When PdFePt2Ni4 [Pmmm] is calculated with LDA, the volume is 12 Å³ per atom.
We ran PBE+SOC on Sn3C2Ge [P3m1] and found that its volume is 20 Å³ per atom.
When GeSi2 [I-4m2] is calculated with r2SCAN, the volume is 21 Å³ per atom.
We ran PET-MAD-S 1.6 (machine-learned potential) on ThTi2O6 (thorium titanate) [C2/c] and found that its volume is 12 Å³ per atom. Experimentally, it has a volume of 12.11 Å³/atom (diffraction).
We ran LDA on cubic zirconium(III) nitride and found that its volume is 12 Å³ per atom. As measured, it has a volume of 11.99 Å³/atom (diffraction).
We ran r2SCAN on TiNbCo4 intermetallic [R-3m] and found that its volume is 12 Å³ per atom.
When In5P2AsSb2 [Cm] is calculated with r2SCAN, the volume is 30 Å³ per atom.
We ran MACE-MPA-0+D3(BJ) (machine-learned potential) on the barium titanium tin oxide Ba2TiSnO6 [P4/mmm] and found that its volume is 14 Å³ per atom.